DFT results

Formula, Space group, Case, Method, Remark, Result, experimental value
B4Sb3As, P-43m, -, PBE, -, atomic volume 17 Å3/atom, -
ordered Sn0.3125Ge0.6875, Pmm2, "Sb_Sn (site 1 of 3), site fraction 1/10", PBEsol, doubtful, energy of substitution 0.4 eV, -
α-bismuth oxide, P21/c, "(100) facet, 10.8-Å-thick slab", r2SCAN, -, surface energy γ 0.5 J/m2, -
InSb3Se4Te2, -, 2D sheet, HSE06, -, calculated band gap 1.0 eV, -
In6PAs5, P3m1, "neutral As vacancy (site 4 of 5), 36-atom cell, from the pure elements", PET-OMat-S (machine-learned potential), -, defect formation enthalpy ΔH_f 2.1 eV, -
boron nitride, P-6m2, "N_i^×, 36 atoms/cell", rev-vdW-DF2, -, net μ_spin per cell 0.998 μ_B; highest spin moment of any atom 0.143 μ_B, -
AuCu3Sn4, C2/m, -, PET-OMat-S (machine-learned potential), -, softest optical mode frequency at q = 0 (negative if unstable) 51.46 1/cm, -
ThPt2, Fd-3m, "Th_Pt^×, Pt-rich environment, 24 atoms per supercell", PET-MAD-S 1.6 (machine-learned potential), -, defect formation enthalpy ΔH_f 6.2 eV, -
copper, -, "(001) facet, 14.3-Å-thick slab", LDA, -, DOS within ~0.2 eV of E_F 0.284 states/eV per atom, -
SnZn2O3, Cm, -, PBE, -, average distance d_avg from Sn to the 4 nearest atoms 2.340 angstrom, -
ScTiC2, R-3m, "Hf_Sc, 25% Hf-doped", PBEsol, -, unit-cell parameter a 3.141 angstrom; c 15.51 angstrom; average distance from the impurity site to the 6 nearest atoms 2.270 angstrom; atomic volume change ΔΩ/Ω_0 -0.096 %, -
InGa2AlO6, Cm, -, PBEsol, -, formation energy from the elements -2.1 eV/atom, -
hexagonal lanthanum bromide, -, -, PBE, -, atomic volume 32 Å3/atom, volume 30.98 Å³/atom (diffraction)
GeSnO4, Cmmm, "(010) surface, 6.6 Å film", PBE, -, IP 7.7 eV, -
W3MoSeS5Te2, Pm, -, PBE, -, effective mass of electrons 0.68 m0, -
niobium, -, "(110) facet, 11.5-Å-thick slab", optB86b-vdW, -, calculated band gap 0.0 eV, "bulk Nb (Im-3m): band gap 0 eV (a metal, no gap)"
ordered Si2.5Ge0.5N4, I-4, -, HSE06@PBE, -, calculated band gap 5.2 eV, -
L10 PtMn, -, -, PBEsol, not the ground state, net spin moment 2.1 μB/atom, -
ordered In0.5Al0.5N, P3m1, -, PBE, -, calculated minimum direct band gap 0.980 eV, "In0.5Al0.5N (alloy, wurtzite, P63mc): optical gap 2.56 eV (film, sputtered on sapphire, degenerate n-type 10^20-10^21 cm-3, Burstein-Moss shifted)"
NaLaTe2, R-3m, "(10-10) facet, 4.0-Å-thick slab", r2SCAN, -, mean nearest-neighbour (NN) spacing 3.022 angstrom; vertical distance between the film's topmost and bottommost nuclei 3.930 angstrom; minimum interatomic distance 2.903 angstrom, -
W2S3Se, Pm, -, vdW-DF, -, atomic volume 21 Å3/atom, -
ordered HgTe0.75Se0.25, P-43m, "Se_Te^×, 32 atoms/cell", PBEsol, -, mean radial shift ⟨Δr⟩ of the defect's first neighbours (negative if inward) -0.117 angstrom; max. displacement of host atoms 0.117 angstrom, -
ruthenium dioxide, -, "thin film exposing the (100) face, thickness of about 11 Å, with substitution of the outermost O by S", PBEsol, -, electron work function 5.5 eV, -
La3YO6, P3m1, "neutral La vacancy (site 1 of 3), 30-atom cell, from the pure elements", PBE, -, defect formation enthalpy ΔH_f 12.2 eV, -